Within r²SCAN0, Cd3S2Se (Cmc2_1, orthorhombic) is found to have a calculated bandgap energy of 2.92 eV.
In the lab, unstrained YPb2 (Cmcm) shows a volume of 27.77 Å³/atom (diffraction). YPb2 (Cmcm) (-0.75% biaxial strain in the (100) plane) was studied in PET-MAD-S 1.6 (machine-learned potential), where its mean atomic volume equals 28.5 Å^3/atom.
Within r²SCAN, LiAs3 (C2/m, monoclinic) is found to have a near-Fermi-level density of states (DOS, window half-width ≈ 0.2 eV) of 0.316 states/eV per atom and a mean magnitude of the group velocity on the Fermi surface of 7.406 10⁵ m/s.
Within PET-OMat-S+D3(BJ) (machine-learned potential), Y2SH4 (R-3m, rhombohedral) is found to have a single-crystal elastic constant C44 of 53.11 GPa, a Poisson's ratio (Voigt–Reuss–Hill average) of 0.242, a polycrystalline longitudinal elastic wave velocity v_l of 6.102 km s⁻¹, a polycrystalline transverse sound velocity of 3.561 km s⁻¹ and an elastic Debye temperature θ_D of 520.6 K.